Compound & Symmetry & System & Functional & Remark & EA [eV] & experiment \\
\hline
CaMg2I6 & - & neutral magnesium-site vacancy in a sheet, 27 atoms per supercell & DFT (PBEsol) & doubtful & 4.62 & - \\
ReVS3Te & Pmn21 & sheet, 2 layers & DFT-LDA & doubtful & 4.02 & - \\
KF & Fm-3m & (001) surface, 8.1 Å film & DFT (PBEsol) & - & 0.79 & - \\
W2Mo2Te5Se3 & - & sheet & HSE06@PBE & doubtful & 3.30 & - \\
ordered Sn0.75Ge0.25C & - & nanosheet & DFT (PBE) & - & 3.29 & - \\
monoclinic ZrO2 & P21/c & (010) surface, 10.5 Å film & DFT (PBE) & - & 1.64 & ZrO2 (phase not stated): electron affinity = 2.5 eV \\
Au2O3(010) surface & Fdd2 & 12.8-Å-thick slab & DFT (PBEsol) & - & 6.38 & - \\
ordered Mg0.5Cd0.25Zn0.25O(11-20) surface & P3m1 & 8.2-Å-thick slab & DFT-LDA & - & 4.29 & - \\
ordered Al0.5Ga0.5P0.5As0.25Sb0.25(010) surface & Cm & 4.0-Å-thick slab & HSE06@PBE & - & 3.46 & - \\
TiSiO4(100) surface & Cmmm & 9.4-Å-thick slab & DFT (PBE) & - & 6.76 & - \\
RbKS3 & Cmc21 & (100) surface, 14.7 Å film & HSE06@PBE & - & 2.87 & - \\
B3 AlSb(110) surface & - & 13.2-Å-thick slab & DFT (PBE) & - & 4.13 & electron affinity = 3.6 eV ((110) face, photoelectric threshold minus the band gap) \\